Computed values

[HSE06] Rb2NaLaF6 (I4/m): calculated electronic band gap = 8.44 eV
[mTASK] AgCoW2 (Pmm2), pressure: 2 GPa: calculated electronic band gap = 0.00 eV
[HSE06+D3] C4H8N2O3 (P2_1), pressure: 3 GPa: calculated electronic band gap = 6.01 eV; vs experiment: C4H8N2O3 (P21) at ambient pressure: optical gap = 4.95 eV (powder, 300 K, optical absorption onset)
[GW (G0W0 from r2SCAN)] Ba2Bi2O7 (C2/m): calculated electronic band gap = 2.99 eV
[HSE06] gamma-F6Na2U: calculated electronic band gap = 3.51 eV
[HSE06] CrRh3 (Pm-3m), noncoplanar tetrahedral spin state: calculated electronic band gap = 0.00 eV
[HSE06] Sc4AgCu2Zn (R-3m): calculated electronic band gap = 0.00 eV
[r2SCAN+rVV10] SSe9TiV4 (P3m1): calculated electronic band gap = 0.00 eV
[DD-r2SCANH] C10H10O4Te2 (P-1), at 0.5 GPa: calculated electronic band gap = 4.42 eV
[TM] BV (Pnma): calculated electronic band gap = 0.00 eV; vs experiment: BV (Cmcm): band gap = 0 eV (metallic, no gap)
[evGW@r2SCAN] Li2ZnGeS4 (Ama2): calculated electronic band gap = 4.81 eV; vs experiment: Li2ZnGeS4 (α, orthorhombic): band gap = 4.07 eV
[HSE06] AlCoRu (P3m1), lattice parameters set to CoAgAl values (remark: doubtful: the cell isn't fully relaxed): calculated electronic band gap = 0.00 eV
[rev-vdW-DF2] AlSe, 2D form: calculated electronic band gap = 2.07 eV
[r2SCANh] AgNa2O2Rb (I4/mmm): calculated electronic band gap = 2.91 eV
[r2SCAN+rVV10] 15R-ZnS (R3m), +0.75% shear strain between [1-100] and [11-20]: calculated electronic band gap = 2.70 eV; vs experiment: unstrained ZnS (β (cubic)): band gap = 3.6 eV (direct)
[M11] rock-salt MgTe, +1% uniaxial deformation along [001]: calculated electronic band gap = 5.83 eV; vs experiment: unstrained MgTe (F-43m): band gap = 3.6 eV